With r2SCAN meta-GGA, we obtain for the (11-20) surface of BaAgAs (space group P63/mmc) (6.8 Å film) an ionization energy of 3.66 eV.
Calculations on a (112̄0) slab of CGeSn₂ (space group R3m, No. 160) (d_slab = 5.9 Å) with revPBE yield an ionization energy of 4.23 eV.
With DFT-LDA, we obtain for a 2D slab of Hf₂S₆Zr (space group R3̄, No. 148) (1-layer) an ionization energy of 6.43 eV.
Calculations on the (110) surface of zinc-blende CdTe (space group F-43m) (6.8 Å film) with DFT (PBE) yield an ionization energy of 5.29 eV. As measured, it has an ionisation energy of 5.8 eV ((110) face).
Calculations on a (1 0 0) slab of HgS₂SeZn₂ (space group Imm2, No. 44) (d_slab = 7.9 Å) with DFT (PBEsol) yield an ionization energy of 5.75 eV.
With DFT (PBEsol), we obtain for a (112̄0) slab of Al₂As₃Ga₂Sb (space group R3m, No. 160) (d_slab = 6.1 Å) an ionization energy of 5.06 eV.
With SCAN, we obtain for a (0 1 0) slab of Al₃As₃Ga₂P₂ (space group Cm, No. 8) (d_slab = 7.9 Å) an ionization energy of 5.63 eV.
Calculations on a (1 0 0) slab of AlAsGa₂P₂ (space group I4̄m2, No. 119) (d_slab = 7.8 Å) with HSE06@PBE yield an ionization energy of 5.71 eV.
With PBE+D3, we obtain for a (1 1 1) slab of cuprite Cu₂O (d_slab = 4.9 Å) an ionization energy of 5.27 eV. Measurements on the (111) surface of Cu2O (Pn-3m) find an ionisation energy of 5.78 eV ((111) face, 90 K, 6 eV laser photoemission).
Calculations on a (112̄0) slab of ordered ZnS₀.₅Se₀.₅ (space group P3m1, No. 156) (d_slab = 3.9 Å) with r2SCAN+D3(BJ) yield an ionization energy of 6.41 eV.
Calculations on a (0 1 0) slab of ordered In₀.₈Al₀.₂Sb (space group Cm, No. 8) (d_slab = 4.6 Å) with DFT (PBEsol) yield an ionization energy of 4.88 eV.
With DFT (PBEsol), we obtain for a 2D slab of S₄Se₃TeZr₄ (remark: doubtful) an ionization energy of 5.48 eV.
Calculations on the (010) surface of Pb2ZrTiO6 (space group Amm2) (4.0 Å film) with DFT (PBEsol) yield an ionization energy of 5.00 eV.
With DFT (PBE), we obtain for a (1 0 0) slab of Si₂Sn (space group C2/m, No. 12) (film thickness: 12.3 Å, termination: H) an ionization energy of 4.45 eV.
Calculations on a 2D slab of 4H-S₂Sn (space group P6₃mc, No. 186) (3L) with PBE+D3(BJ) yield an ionization energy of 6.65 eV. Measurements on S2Sn (P-3m1) find an ionisation energy of 6.44 eV (single crystal, 300 K, slight surface contamination, possible band bending, XPS).
With DFT-LDA, we obtain for a (0 0 1) slab of O₂Ti-II (d_slab = 12.2 Å) an ionization energy of 7.14 eV. Experimentally, O2Ti (P42/mnm) has an ionisation energy of 7.36 eV (single crystal, (001) face, photoelectron spectroscopy).